r2SCAN+rVV10 run on Ca2ZrTiO6 (I4/m, tetragonal) (remark: doubtful) finished: harmonic average of the effective mass of holes over crystal directions = 0.752 m0
WC run on RuOCl2, sheet, +2% biaxial strain in its plane finished: electronic DOS in a window of about ±0.2 eV centered on the Fermi energy = 0.287 states/eV per atom
GGA-PBEsol run on Cu2SnS3 (Cc), -2.4% uniaxial strain along [010] finished: cell volume per atom = 19.4 Å^3/atom; vs expt.: unstrained Cu2SnS3 (Cc): volume = 20.06 Å³/atom (293 K, diffraction)
GGA-PBE run on Fe2Co2Ni3 (I4mm, tetragonal) finished: cell volume per atom = 11.1 Å^3/atom
GGA-PBE run on CuNiSn (I4/mmm) finished: minimum optical phonon frequency ω_min at the Γ point (imaginary modes negative) = 91.32 cm^-1
DFT-LDA run on GaAlSb2 (Cm, monoclinic) finished: computed direct band gap = 0.288 eV
SevenNet-l3i5 (machine-learned potential) run on CaSc2SnO6 (R-3, rhombohedral) finished: cell volume per atom = 13.6 Å^3/atom
GW (G0W0 from PBE) run on α-LiMgP, +1% uniaxial strain parallel to [110] finished: computed direct band gap = 3.406 eV
r²SCAN run on Cr3Ir (Pm-3n, cubic), +1.6% strain along [110], no Poisson relaxation finished: nearest-neighbor distance averaged over all atoms = 2.371 angstrom, minimum distance from Cr to its nearest neighbors = 2.301 angstrom, longest Cr–neighbour distance in the first coordination sphere = 2.865 angstrom
GGA-PBE run on Nb5C2N3 (R-3m, rhombohedral) finished: unit-cell parameter a = 3.137 angstrom, unit cell dimension c = 38.80 angstrom, calculated density = 7.996 g/cc, nearest-neighbor distance averaged over all atoms = 2.205 angstrom, minimum distance from C to its nearest neighbors = 2.185 angstrom, longest C–neighbour distance in the first coordination sphere = 2.188 angstrom
DFT-LDA run on YAlN2 (P3m1, trigonal) finished: electron band mass = 0.25 m0
optB88-vdW run on SnSi3C2Ge2 (Pm, monoclinic) finished: electronic DOS in a window of about ±0.2 eV centered on the Fermi energy = 0.275 states/eV per atom
GGA-PBEsol run on anti-Ruddlesden–Popper Ca4As2O (I4/mmm) finished: formation energy per atom = -1.76 eV per atom
GGA-PBEsol run on Cd2SSe (R3m) finished: minimum optical phonon frequency ω_min at the Γ point (imaginary modes negative) = 37.90 cm^-1
HSEsol run on TiS3, isolated sheet finished: E_vac − E_CBM = 4.77 eV
GGA-PBEsol run on ZrPdSi4 (Amm2, orthorhombic) finished: electronic DOS in a window of about ±0.2 eV centered on the Fermi energy = 0.513 states/eV per atom
PET-MAD-S 1.6 (machine-learned potential) run on Hf2Mo3C5 (R-3m), +1% biaxial strain in the (0001) plane finished: strain energy Es = 3.594 meV per atom, average in-plane normal stress (+ tensile, − compressive) = 5.236 GPa
MACE-MPA-0 (machine-learned potential) run on Pb3HfTi2O9 (Pmm2, orthorhombic) finished: formation energy per atom = -2.55 eV per atom
GGA-PBE run on W2Mo2GeSi7 (P4mm) finished: formation energy per atom = -0.35 eV per atom
mBJ run on SnCdSSe (Pmm2, orthorhombic) finished: harmonic average of the effective mass of holes over crystal directions = 0.826 m0
GGA-PBE run on SnGe11 (P3m1) finished: formation energy per atom = 0.04 eV per atom
rSCAN run on PbNi3SnS2 (R-3m, rhombohedral), biaxially strained by +2.4% in the (0001) plane finished: electronic DOS in a window of about ±0.2 eV centered on the Fermi energy = 0.486 states/eV per atom
GGA-PBEsol run on HfWTi2Si4 (Pm) finished: formation energy per atom = -0.64 eV per atom
PET-MAD-S 1.6+D3(BJ) (machine-learned potential) run on HfTiCl8 (P2, monoclinic) (remark: without LO-TO splitting) finished: highest-frequency Γ mode without LO–TO splitting = 449 cm^-1
optB86b-vdW run on Nb4TiCN4 (R3m, rhombohedral), keeping the Nb4CrCN4 lattice finished: electronic DOS in a window of about ±0.2 eV centered on the Fermi energy = 0.470 states/eV per atom
MACE-MPA-0 (machine-learned potential) run on L12 PdCu3 finished: cell volume per atom = 12.9 Å^3/atom; vs expt.: volume = 12.56 Å³/atom (diffraction)
r²SCAN run on CsFeV2O7 (P2/c, monoclinic) finished: maximum local spin moment = 4.090 μ_B
GGA-PBE run on InScO3 (R3c) finished: harmonic average of the effective mass of holes over crystal directions = 1.829 m0
GFN1-xTB (tight binding) run on Sn6O (P-31c, trigonal) finished: cell volume per atom = 17.9 Å^3/atom
PBEsol0 run on PbTiO3 (R3m), +2% uniaxial strain along [0001], other dimensions held finished: computed direct band gap = 4.283 eV
PET-OMAD-S (machine-learned potential) run on Tl2Al5 (C2/m) finished: bulk modulus K = 47 GPa
GGA-PBE run on Cs2AgSbI6 (P4/mmm), -2.25% uniaxial strain along [110], other dimensions held finished: nearest-neighbor distance averaged over all atoms = 3.202 angstrom, minimum distance from Cs to its nearest neighbors = 4.013 angstrom, longest Cs–neighbour distance in the first coordination sphere = 4.313 angstrom